| crystal | space group | system | functional | remark | average volume per atom [Å^3/atom] | measured |
|---|---|---|---|---|---|---|
| monoclinic Sn$_2$Cd$_2$STe$_2$Se | Pm | - | r2SCAN+rVV10 | - | 27 | - |
| rhombohedral Pb$_4$CdSTe$_4$ | R3m | - | rev-vdW-DF2 | - | 33 | - |
| BaSrAgBi | F-43m | at 4 GPa | PBEsol+D3 | - | 30 | - |
| trigonal TiMo$_3$Si$_2$C$_6$ | P3m1 | under uniaxial strain of +1.5% in the [0001] direction | HISS+SOC | - | 12 | - |
| trigonal LiAuAt$_2$ | P3m1 | - | GGA-PBEsol | - | 35 | - |
| trigonal Sc$_2$Zr$_3$N$_4$ | P-3m1 | - | PET-OMAD-S (machine-learned potential) | - | 13 | - |
| triclinic LiCuInAlTeS$_3$ | P1 | - | GGA-PBEsol | - | 22 | - |
| HgCd2Zn3Te6 | P3m1 | - | HSE06 | - | 32 | - |
| rhombohedral Hf$_2$GaO | R3m | - | vdW-DF3-opt1 | - | 15 | - |
| Bi2O2BrI | P4mm | - | PET-OMat-S+D3(BJ) (machine-learned potential) | - | 23 | - |
| LaAgTe | P4/nmm | -1.5% uniaxial strain along [100] | r²SCAN | - | 30 | - |
| Ba2IrCu | R3m | at 1 GPa | r²SCAN | - | 34 | - |
| trigonal GaAl$_3$As$_3$Sb | P3m1 | (0001) biaxial strain, ε = -2.4% | GFN1-xTB (tight binding) | - | 22 | - |
| tetragonal MoIrGeSi | P4mm | - | GGA-PBEsol | - | 14 | - |
| Mg3HgS4 | Cmmm | - | PET-OMat-S (machine-learned potential) | - | 19 | - |
| hexagonal TaPt$_6$Si$_4$ | P-6m2 | - | r2SCAN+SOC | - | 15 | - |
| TiPdGe | P-62m | -0.5% uniaxial strain along [11-20] | HSE06 | - | 15 | unstrained TiPdGe (P-62m): volume = 15.52 Å³/atom (293 K, diffraction) |
| cubic Ca$_3$ZnO | Pm-3m | - | AM05 | - | 22 | - |
| rhombohedral HgGa$_2$Se$_2$ | R-3m | - | HSE06 | doubtful: it relaxed to a cell whose proportions differ from the given one's by over 8% | 30 | - |
| orthorhombic TiAl | Pnma | - | BEEF-vdW | - | 16 | - |
| orthorhombic RaAlInTe$_4$ | I222 | - | r2SCAN+rVV10 | - | 38 | - |
| Lu3N2 | R-3m | - | PET-OMat-S (machine-learned potential) | - | 17 | - |
| rhombohedral Sb | - | - | HSE06 | - | 31 | volume = 30.14 Å³/atom (diffraction) |
| tetragonal Li$_4$OBr$_2$ | I4/mmm | under uniaxial strain of +0.75% in the [110] direction | GGA-PBEsol | - | 15 | - |